Benchmark for CsLa(SO4)2 (P21/c)

Density. Calculations give 4.07 g/cm³ with DFT (r2SCAN). Experiment gives 4.19 g/cm³ (monoclinic).

Volume. Calculations give 15.77 Å³/atom with DFT (r2SCAN). Experiment gives 15.53 Å³/atom (diffraction).